Simulation summary

NiZnSn2O6 [R3] / PBE+U / atomic volume 11.7 Å^3/atom
barium titanate [C222<sub>1</sub>, orthorhombic] / PBE / atomic volume 13.8 Å^3/atom [observed: BaTiO3 (R3m): volume 12.83 Å³/atom (diffraction)]
Co-Ni-Cu-Sn compound CoNi<sub>3</sub>Cu<sub>2</sub>Sn<sub>6</sub> [P-3m1, trigonal] / r2SCAN / atomic volume 17.4 Å^3/atom
germanium-II / PBE / atomic volume 19.3 Å^3/atom [observed: Ge (Fd-3m): volume 22.64 Å³/atom (298 K, diffraction)]
Ti<sub>4</sub>C<sub>3</sub>N [Pm-3m, cubic] / LDA / atomic volume 9.6 Å^3/atom
La<sub>2</sub>Mn<sub>2</sub>O<sub>3</sub>Se<sub>2</sub> [I4/mmm, tetragonal] / r2SCAN / atomic volume 18.0 Å^3/atom
antiperovskite Sc<sub>3</sub>InN [Pm-3m, cubic], (001) biaxial strain, ε = -1.5% / PBEsol / atomic volume 16.8 Å^3/atom [observed: unstrained Sc3InN (Pm-3m): volume 17.60 Å³/atom (diffraction)]
magnesium zinc oxide (MgZnO<sub>2</sub>) [C2, monoclinic] / rigid-ion Morse (force field) / atomic volume 11.9 Å^3/atom
nickel cobalt oxide (NiCoO<sub>2</sub>) [R-3m, rhombohedral] / LAK / atomic volume 10.0 Å^3/atom
Pt-Pb compound PtPb<sub>4</sub> [Ccce, orthorhombic] / r2SCAN / atomic volume 27.9 Å^3/atom [observed: PtPb4 (P4/nbm): volume 26.55 Å³/atom (diffraction)]
wurtzite aluminum nitride [P6<sub>3</sub>mc, hexagonal] / MACE-MPA-0 (machine-learned potential) / atomic volume 10.7 Å^3/atom [observed: volume 10.43 Å³/atom (diffraction)]
lanthanum yttrium oxide (La<sub>5</sub>YO<sub>9</sub>) [P3m1, trigonal] / AM05 / atomic volume 15.7 Å^3/atom
potassium triselenide [Cmc2<sub>1</sub>, orthorhombic], (010) biaxial strain, ε = -2% / CHGNet 0.3.0 (machine-learned potential) (remark: doubtful: it relaxed to a cell whose proportions differ from the given one's by over 8%) / atomic volume 32.7 Å^3/atom [observed: unstrained K2Se3 (Cmc21): volume 30.89 Å³/atom (diffraction)]
Sr2TiSnO6 [P4/mmm] / PBEsol / atomic volume 12.6 Å^3/atom
MoIr [Pm-3m] / rSCAN / atomic volume 15.3 Å^3/atom [observed: MoIr (Pmma): volume 14.64 Å³/atom (diffraction)]
klockmannite CuSe [P63/mmc] / MACE-MPA-0 (machine-learned potential) / atomic volume 20.6 Å^3/atom [observed: volume 19.31 Å³/atom (diffraction)]
CaPt5 [P6/mmm] / PBE / atomic volume 18.5 Å^3/atom
ilmenite-type sodium niobate [R-3, rhombohedral] / r2SCAN / atomic volume 12.8 Å^3/atom [observed: volume 12.83 Å³/atom (diffraction)]
lithium bromide [P6<sub>3</sub>/mmc, hexagonal], (10-10) biaxial strain, ε = -2% / PBE / atomic volume 20.3 Å^3/atom [observed: unstrained LiBr (Fm-3m): volume 20.81 Å³/atom (diffraction)]
barium lithium indium oxide (Ba<sub>2</sub>LiInO<sub>4</sub>) [P4/mmm, tetragonal] / PBEsol / atomic volume 17.7 Å^3/atom
Ir3Cu3Al2 [R-3m] / PBE / atomic volume 13.8 Å^3/atom
W2S3Se [Pmc21] / MACE-MPA-0+D3(BJ) (machine-learned potential) / atomic volume 18.5 Å^3/atom
hexagonal diamond Sn [P63/mmc] / GFN1-xTB (tight binding) / atomic volume 34.5 Å^3/atom [observed: Sn (I41/amd): volume 27.05 Å³/atom (diffraction)]
rock-salt GeSe [Fm-3m] / PBE / atomic volume 22.7 Å^3/atom [observed: GeSe (Pnma): volume 22.91 Å³/atom (diffraction)]